Calculated properties

KIrS2 (space group R-3m); optB88-vdW; calculated E_gap 0.0 eV
AlCdInTe₄ (space group I-4, No. 82), lattice fixed to that of ZnInAlTe₄; LDA+U; calculated E_gap 1.1 eV
tetragonal potassium metaniobate, -4.5% [001] uniaxial strain; HSE06; calculated E_gap 2.9 eV
ClCs₂I₃Sr (space group Immm, No. 71), lattice fixed to that of Cs₂CaI₃Cl; r²SCAN; calculated E_gap 4.8 eV
C₄Si₃Ti (space group P-4m2, No. 115); N12-SX; calculated E_gap 1.8 eV
SrV2O6 (space group C2/m); rev-vdW-DF2; calculated E_gap 2.3 eV
C₅Si₄Ti (space group I-4, No. 82); vdW-DF3-opt1; calculated E_gap 1.9 eV
Cl₂Cu₂I₂Zn (space group Cmm2, No. 35); r²SCAN; calculated E_gap 1.9 eV
BKN₂Na₂ (space group I4/mmm, No. 139); WC; calculated E_gap 1.9 eV
beryllium peroxide (space group Pa-3, No. 205), (001)-plane biaxial strain: +1%; PBEsol; calculated E_gap 4.0 eV
ScAg2Zn3 (space group P6/mmm), on the lattice of ScPd2Zn3; r²SCAN; calculated E_gap 0.0 eV
GaAlB2N4 (space group Amm2), -2.25% biaxial strain in the (001) plane, other dimensions held; HSE06; calculated E_gap 4.3 eV
CaGe (space group Cmcm, No. 63); HSE06; calculated E_gap 0.0 eV
FeAl (space group Pm-3m); HSE06; calculated E_gap 0.0 eV [experiment: band gap = 0 eV (metallic, no gap)]
tin monocarbide (space group P4₂/mnm, No. 136), +1% [001] uniaxial strain; r²SCAN; calculated E_gap 1.2 eV
CsRbSeF6 (space group P3m1); LDA; calculated E_gap 4.2 eV
PSiTa (space group P4/nmm, No. 129), lattice fixed to that of TaSiAs; HSEsol; calculated E_gap 0.0 eV
F₆LiRu (space group P312, No. 149), (0001)-plane biaxial strain: +2.4%; HSE06; calculated E_gap 3.6 eV
full-Heusler Pd₂SnY; LDA; calculated E_gap 0.0 eV [experiment: band gap = 0 eV (D0_3 (BiF3 type), a metal, no gap)]
MgS₂TeZn₂ (space group Imm2, No. 44), -2.4% [100] uniaxial strain; WC; calculated E_gap 0.8 eV
ordered Sc₀.₅Al₀.₅N (space group C2/m, No. 12); PBEsol; calculated E_gap 0.7 eV
Cl₆SnZr (space group R-3, No. 148), +0.8% [0001] uniaxial strain; PBEsol; calculated E_gap 2.1 eV
Au₄PdSr (space group Amm2, No. 38); LDA; calculated E_gap 0.0 eV
NbSi₄TiW₂ (space group Pmm2, No. 25); vdW-DF; calculated E_gap 0.0 eV